| Compound | Space group | Case | Theory | Remark | Result | experiment |
|---|---|---|---|---|---|---|
| Hf2WTiO8 | Pm, no. 6 | - | vdW-DF-C09 | - | near-Fermi-level density of states (DOS, window half-width ≈ 0.4 eV) 0.399 states/eV per atom; largest local magnetic moment (spin contribution) 0.001 μB | - |
| chalcopyrite ZnGeAs2 | I-42d | - | hybrid DFT (HSE06) | - | ΔEf -0.25 eV atom⁻¹ | formation enthalpy = -73.2 kJ/mol |
| ordered Sn0.5Si1.5GeC | Fmm2, no. 42 | neutral point defect Li_i, supercell size: 32 atoms | DFT (PBEsol) | - | near-Fermi-level density of states (DOS, window half-width ≈ 0.4 eV) 0.229 states/eV per atom | - |
| IrPd7 | Fm-3m, no. 225 | neutral point defect Ir_Pd (next to 12 Pd), supercell size: 32 atoms | DFT (PBEsol) | - | near-Fermi-level density of states (DOS, window half-width ≈ 0.4 eV) 1.548 states/eV per atom | - |
| YGe | C2/c, no. 15 | - | DFT (r2SCAN) | - | unit-cell parameter a 5.826 angstrom; b 5.826 angstrom; lattice parameter c 11.15 angstrom | - |
| NbWMo2Te8 | P-6m2 | Sb substituting for Te (site 4 of 4), 1 in 32 | BEEF-vdW | doubtful: the cells may differ in a second way, such as a distortion that only some of them made, so their differences needn't come from the stated change | near-Fermi-level density of states (DOS, window half-width ≈ 0.4 eV) 0.455 states/eV per atom | - |
| Sr2IrAuC | P4/mmm | B substituting for C, 1 in 6 | DFT (PBEsol) | - | near-Fermi-level density of states (DOS, window half-width ≈ 0.4 eV) 0.395 states/eV per atom | - |
| ordered AlP0.2Sb0.8 | I-4, no. 82 | - | hybrid DFT (HSE06) | doubtful | average electron effective mass 0.33 m0 | - |
| ordered CuIn0.5Al0.5S1.5Te0.25Se0.25 | P1, no. 1 | - | DFT (PBEsol) | - | atomic volume 20.8 A^3/atom | - |
| Mg3SeTe2 | Cc | (010) surface, 6.7 Å film | mTASK | - | ionization energy 5.87 eV | - |
| Sr2SbBr | I41/amd, no. 141 | - | hybrid DFT (HSE06) | - | atomic volume 36.8 A^3/atom | - |
| HfPdCuSi2 | I-4m2, no. 119 | (100) face, 5.6 Å thick film | HSE12s | - | vacuum work function 4.59 eV | - |
| TaNb4Ge3 | C2/c, no. 15 | neutral point defect Nb_Ta, supercell size: 32 atoms | DFT (r2SCAN) | - | average outward movement of the atoms coordinating the defect site 0.000 angstrom; maximum change in position of a host atom 0.010 angstrom | - |
| Nb2W8Mo | C2/m, no. 12 | - | DFT (PBEsol) | - | near-Fermi-level density of states (DOS, window half-width ≈ 0.4 eV) 0.427 states/eV per atom | - |
| Sc6Sb5Se | C2/m | (010) surface, 18.3 Å film | hybrid DFT (HSE06) | - | calculated bandgap 0.00 eV | - |
| FeSi-type RuSi | P213, no. 198 | point defect Os_Ru, 1 of 16 replaced | hybrid DFT (HSE06) | - | calculated largest energy gap near the Fermi level 0.741 eV; calculated gap between the highest occupied and lowest unoccupied levels 0.741 eV | undoped RuSi (P213): band gap = 0.26 eV (electrical transport) |